Computed values

Ca₂SrO₃ [C2/m] by r2SCAN → self-trapped hole (STH) binding energy 0.31 eV, energy of the self-trapped hole level above the valence band maximum 1.29 eV
Hf₃SiO₈ [I-42m] by r2SCAN+rVV10 → elongation of the equilibrium morphology 1, flatness of the Wulff construction 1.08, area fraction of the dominant facet family in the Wulff shape 30 %, surface energy weighted by Wulff facet area fractions 1.86 J/m2, energy of formation of a 5 nm nanocrystal -3.484 eV per atom, particle sphericity from the Wulff construction 0.95
Hf₃₂C₃₁ [Pm-3m] by r2SCAN → computed band-gap energy 0.00 eV
GaTi₄ZrHfCsSi₉Te₂ [Pmmm] by r2SCAN+rVV10 → bulk modulus K 97 GPa
In₂PtO₄ [P2₁/c] by r2SCAN+rVV10 → ΔE_f -1.41 eV per atom
LiNbO2 [R3m], neutral Nb vacancy by r2SCAN → net magnetic moment of the vacancy supercell relative to the pristine supercell 1 μB
(10-14)-oriented Sn₈NaK₇O₁₂ surface [R32] by r2SCAN → E_surf 0.41 J/m2
Ni₁₀KSi₅ [P4/m] by r2SCAN → net magnetization 0.00 μB per atom
Zn₉InC₁₀N₂₀ [P1] by r2SCAN → computed band-gap energy 2.37 eV
LiNbO3-type gallium iron oxide [R3c] by r2SCAN+U+rVV10 → rigidity modulus 97 GPa, elastic modulus 255 GPa
LaTaO4 [Cmc21] by r2SCAN → optical permittivity ε_opt 4.69, min ω_opt(Γ) 54 1/cm, maximum zone-center phonon frequency with LO-TO splitting 851 1/cm, mean wavenumber of the polar vibrational modes 120 1/cm [observed: LaTaO4 (monoclinic P21/c): electronic permittivity 4.63 (ceramic, 300 K, infrared reflectivity fit)]
zinc silicon nitride [P-4m2], interstitial Ag atom by the study of a defect (r2SCAN, against HSE06's band edges) → ΔE_f of the defect at midgap under optimal growth conditions for its formation 7.67 eV, formation energy of interstitial Ag at mid-gap, referenced to elemental Ag 7.48 eV
TlSmSe2 [R-3m] by r2SCAN → V/N 30.2 Å^3/atom
Nb₇BaO₉ [P4/mmm] by r2SCAN → net magnetization 0.00 μB per atom
SnCaRb₂O₄ [I-4] by r2SCAN+rVV10 → crystallographic density D_x 4.11 g/cc, E_hull (compound itself excluded from the hull) 83 meV/atom, cohesive energy E_c 4.42 eV per atom
BaO [F-43m] by HSE06 → computed minimum direct energy gap 4.94 eV [observed: BaO (NaCl type, Fm-3m): smallest direct gap 3.98 eV (single crystal, 2 K, direct gap at X point)]